How well do first-principles methods describe C6H6N2O4 (Pc)?

Volume. Calculations give 8.82 Å³/atom with r2SCAN+rVV10. In the lab it is 9.41 Å³/atom (298 K, diffraction).